Calculated properties

palladosilicide (Pd₂Si), -1.5% uniaxial deformation along [112̄0] by r²SCAN -> a-axis lattice constant 6.473 angstrom, cell parameter along the c axis 3.530 angstrom, volumetric mass density 9.467 g/cc, average nearest-neighbor distance ⟨d_NN⟩ 2.446 angstrom, distance from palladium to the closest atom in its first coordination shell 2.389 angstrom, longest Pd–neighbour distance in the first coordination sphere 2.856 angstrom; vs measured: unstrained Pd2Si (C22, P-62m): a = 6.48, c = 3.42 Å; unstrained Pd2Si (Fe2P type, P-62m): density 9.589 g/cm³ (X-ray density)
MoClI3 in P63mc by HSE06+D3 -> volumetric mass density 3.760 g/cc, average nearest-neighbor distance ⟨d_NN⟩ 2.430 angstrom, a-axis lattice constant 8.649 angstrom, cell parameter along the c axis 6.982 angstrom, d_avg (Mo site to first-shell neighbours) 2.222 angstrom
W3MoSi2 in Fmm2 by r²SCAN -> cell volume per atom 14.4 Å3/atom
tetragonal Rb₂MgMnF₆ in P4/mmm, tetragonal, ε_biax = +1% in the (001) plane by PBEsol+U (remark: not the ground state) -> largest on-site spin moment 4.685 Bohr magnetons
ZrCr2AlC2 in P63/mmc by r²SCAN -> magnetic moment 0.65 Bohr magnetons per atom
hexagonal MoReTe₄ in P6̄m2, hexagonal by r²SCAN (remark: doubtful: the average over energy may be far from the value at the Fermi level itself, and can even change the other way) -> DOS near E_F (about ±0.2 eV) 0.315 states/eV per atom
monoclinic AuSi₄Sb₂ in C2/m, monoclinic by HSE06 -> E_f 0.31 eV per atom
tetragonal Cs₂KHfOF₅ in I4mm, tetragonal by HSE06 -> volumetric mass density 4.858 g/cc, average nearest-neighbor distance ⟨d_NN⟩ 2.317 angstrom, a-axis lattice constant 6.571 angstrom, cell parameter along the c axis 9.410 angstrom, ⟨d⟩ from the Hf site to its 6 NNs 2.035 angstrom
Na2SiSe3 in Cmc21 by TASK -> calculated band gap E_g 3.70 eV
rhombohedral MgPb₂Sn₂S₅ in R3m, rhombohedral by PET-OMAD-S (machine-learned potential) (remark: without LO-TO splitting) -> highest optical phonon frequency at Γ 284 1/cm
orthorhombic Sn₃Si₂C₃ in Fmm2, orthorhombic by PBEsol -> cell volume per atom 16.8 Å3/atom
CdSe in P63/mmc by r²SCAN -> G_Hill 13.54 GPa, VRH-averaged elastic modulus E 38.18 GPa, second-order elastic constant C11 95.00 GPa, second-order elastic constant C12 60.19 GPa, second-order elastic constant C13 49.91 GPa; vs measured: CdSe (P63mc): shear modulus 15.3 GPa, Young's modulus 42.17 GPa (polycrystal, 295 K, from pulse-echo speeds of sound)